{"compound": "CdZnTe2", "space_group": "P3m1", "method": "B3PW91", "calculated min. direct gap [eV]": 1.953}
{"compound": "MoAl2", "space_group": "I41/amd, tetragonal", "system": "+2% equibiaxial strain in (001)", "method": "PBE", "lattice constant a [Å]": 3.977, "c lattice constant [Å]": 23.52, "density [g/cm³]": 5.353, "average nearest-neighbor distance [Å]": 2.648, "shortest Mo nearest-neighbour distance [Å]": 2.646, "maximum first-shell bond length around molybdenum [Å]": 3.069}
{"compound": "InTe-II", "system": "-1% strain applied along the [001] axis", "observed": "unstrained InTe (Fm-3m): volume = 29.22 Å³/atom (diffraction)", "method": "PBE+D3(BJ)", "volume per atom [Å³/atom]": 29.7}
{"compound": "Ti3Nb2N5", "space_group": "R-3m, rhombohedral", "system": "-1.6% equibiaxial strain in (10-10)", "method": "PBEsol", "(10-10) out-of-plane strain [%]": 1.432}
{"compound": "InGa2BN4", "space_group": "P3m1, trigonal", "system": "at p = 12 GPa", "method": "PBE0@PBE", "calculated band gap [eV]": 2.90}
{"compound": "NbP", "space_group": "I41md, tetragonal", "system": "+1.5% equibiaxial strain in (100)", "observed": "unstrained NbP (I41md): highest zone-centre phonon = 391 cm⁻¹ (single crystal, Raman at room temperature)", "method": "PBEsol", "remark": "without LO-TO splitting", "highest phonon wavenumber at q = 0 (without LO–TO splitting) [cm⁻¹]": 384}
{"compound": "Sc2GeSnO7", "space_group": "Cm, monoclinic", "method": "r2SCAN", "conduction-band effective mass [m₀]": 0.52}
{"compound": "Sr2Hg2CTe", "space_group": "P-6, hexagonal", "method": "PBE", "DOS near EF (about ±0.4 eV) [states/eV per atom]": 0.284}
{"compound": "Ta2NbPSe10", "space_group": "Pmm2", "method": "r2SCAN", "calculated band gap [eV]": 0.00}
{"compound": "Sn2SeTe3", "space_group": "P3m1", "method": "LDA", "remark": "doubtful: it includes the strain energy of another functional's geometry", "enthalpy of formation [eV per atom]": -0.07}
{"compound": "ordered In0.5Ga0.5Sb", "space_group": "P3m1, trigonal", "method": "PBEsol", "lattice constant a [Å]": 4.453, "c lattice constant [Å]": 7.354, "density [g/cm³]": 5.629, "average nearest-neighbor distance [Å]": 2.698, "shortest Sb nearest-neighbour distance [Å]": 2.658, "maximum first-shell bond length around antimony [Å]": 2.822}
{"compound": "Ga2AlPAs2", "space_group": "Imm2, orthorhombic", "system": "+1% equibiaxial strain in (001)", "method": "PBEsol", "calculated min. direct gap [eV]": 0.938}
{"compound": "InGaN2", "space_group": "P3m1", "system": "-2% uniaxial strain along [11-20]", "method": "PBE+D3", "volume per atom [Å³/atom]": 13.8}
{"compound": "MgPbGe2N4", "space_group": "Cm, monoclinic", "method": "MACE-MPA-0 (machine-learned potential)", "enthalpy of formation [eV per atom]": -0.10}
{"compound": "Mg3Zn2O5", "space_group": "R-3m", "method": "vdW-DF-cx", "harmonic average of the effective mass of holes over crystal directions [m₀]": 1.114}
{"compound": "Fe2CoNi", "space_group": "Pmmm, orthorhombic", "system": "+0.5% strain applied along the [010] axis", "method": "WC", "DOS near EF (about ±0.2 eV) [states/eV per atom]": 0.948, "Fermi-surface average of vF [10⁵ m/s]": 3.118, "electron spin polarization in an energy window around EF [%]": -59.00, "maximum spin magnetic moment on a single atom [Bohr magnetons]": 2.684}